Computed values

LuNaS2 [R-3m] | MS2 | a 3.865 Å | unit cell dimension c 19.780 Å [experiment: a = 3.887, c = 19.706 Å (293 K, diffraction)]
beta-RuP4 [P-1] | vdW-DF2 | a 4.894 Å | cell parameter along the b axis 7.402 Å | unit cell dimension c 7.804 Å | angle between the b and c axes 110.93 ° | interaxial angle β 90.36 ° | unit cell angle ∠(a, b) 100.66 ° [experiment: a = 4.713 Å (diffraction, on the paper's own axes)]
NaCl-type IRb | HSEsol | a 7.303 Å [experiment: a = 7.34 Å (rock-salt, 298 K, powder X-ray diffraction)]
antifluorite Mg2Sn | optB86b-vdW | a 6.770 Å [experiment: a = 6.777 Å (fluorite type (C1))]
MoSi2-type CuHf2 [I4/mmm] | HSE06+D3 | a 3.121 Å | unit cell dimension c 11.105 Å [experiment: a = 3.17, c = 11.133 Å (diffraction)]
scheelite-type CaO4W | LDA | a 5.152 Å | unit cell dimension c 11.016 Å [experiment: a = 5.24, c = 11.35 Å (scheelite, powder, XRD)]
antifluorite K2O [Fm-3m] | LDA | a 6.182 Å [experiment: a = 6.44 Å (fluorite, X-ray diffraction)]
perovskite CoF3K | MS2 | a 4.063 Å [experiment: a = 4.07 Å]
Ce7Ni3 [P6_3mc] | BLYP | a 9.905 Å | unit cell dimension c 6.201 Å
half-Heusler CoSbTi | HSE06+D3 | a 5.729 Å [experiment: a = 5.883 Å (C1b half-Heusler, X-ray powder diffraction)]
pyrite-type OsS2 | vdW-DF2 | a 5.855 Å [experiment: a = 5.61 Å (pyrite)]
HoNiSb [F-43m] | OFR2 | a 6.254 Å [experiment: a = 6.29 Å (diffraction)]
YbVO4 [I41/amd] | MS2 | a 7.050 Å | unit cell dimension c 6.214 Å [experiment: a = 7.043, c = 6.247 Å]
CdCl2-type NiCl2 [R-3m] | vdW-DF2 | a 3.597 Å | unit cell dimension c 17.478 Å [experiment: a = 3.483 Å (CdCl2 type)]
LaNiC2 [Amm2] | RPBE | a 4.031 Å | cell parameter along the b axis 4.598 Å | unit cell dimension c 6.190 Å [experiment: a = 3.96, b = 4.564, c = 6.203 Å (orthorhombic Amm2, powder XRD, on the paper's own axes)]
α-AlBO4Pb | optB88-vdW | a 6.848 Å | cell parameter along the b axis 5.788 Å | unit cell dimension c 8.237 Å [experiment: a = 6.921, b = 5.713, c = 8.021 Å (295 K, powder neutron diffraction, on the paper's own axes)]
Be2C [Fm-3m] | RPBE | a 4.359 Å [experiment: a = 4.33 Å (CaF2 type)]
alpha-NiS [P63/mmc] | r2SCANh | a 3.478 Å | unit cell dimension c 5.500 Å [experiment: a = 3.427, c = 5.311 Å (NiAs type)]
GaS9SbTb4 [Aea2] | BEEF-vdW | a 13.645 Å | cell parameter along the b axis 14.016 Å | unit cell dimension c 14.238 Å [experiment: a = 13.53, b = 13.85, c = 14.05 Å (293 K, diffraction, on the paper's own axes)]
ErSi2 [P6/mmm] | LAK | a 4.033 Å | unit cell dimension c 3.960 Å [experiment: a = 3.78 Å (hexagonal)]
Pd2TiIn [Fm-3m] | optB86b-vdW | a 6.401 Å [experiment: a = 6.365 Å]
beta-SrCN2 [R-3m] | r2SCAN+D4 | a 3.957 Å | unit cell dimension c 15.090 Å [experiment: a = 3.973, c = 15.028 Å (293 K, diffraction)]
GeIn2Li2Se6 [Cc] | r²SCAN | a 12.863 Å | unit cell dimension c 12.794 Å [experiment: a = 12.723, b = 7.453, c = 12.67 Å (single crystal, 296 K, single-crystal diffraction, on the paper's own axes)]
NaMgF3 [Pnma] | optB88-vdW | a 5.524 Å | cell parameter along the b axis 7.685 Å | unit cell dimension c 5.361 Å [experiment: a = 5.49, b = 7.668, c = 5.362 Å (diffraction, on the paper's own axes)]